Computed values

HSE run on tetragonal Co₂NbTaSi₂ [P4̄m2], +1.5% biaxial strain in (001), no Poisson relaxation (remark: doubtful: the step to a band edge, which was taken from another method's bands, may not hold here) finished: calculated bandgap energy = 1.66 eV
HISS run on HfTaNbC2 [C2] finished: calculated bandgap energy = 0.00 eV
PBE0 run on monoclinic SnSeS₄ [P2/m] finished: calculated bandgap energy = 2.29 eV
r2SCAN+rVV10 run on trigonal WHfSSe₃ [P3m1] finished: calculated bandgap energy = 0.00 eV
DD-r2SCANH+SOC run on tetragonal TlKH₂F₄ [I422] finished: calculated bandgap energy = 7.93 eV
LAK run on CdZn3S4 [Amm2], +0.8% biaxial strain in the (001) plane finished: calculated bandgap energy = 2.63 eV [measured: Cd0.25Zn0.75S (alloy, P63mc): band gap = 3.2 eV (film, optical absorption)]
HSE06+D3(BJ) run on rhombohedral magnesium telluride [R3̄m], -2% [112̄0] uniaxial strain finished: calculated bandgap energy = 2.79 eV [measured: unstrained MgTe (phase not stated): band gap = 3.5 eV (approximate value)]
sX-LDA run on rhombohedral Mg₂HgBeS₄ [R3m] finished: calculated bandgap energy = 1.91 eV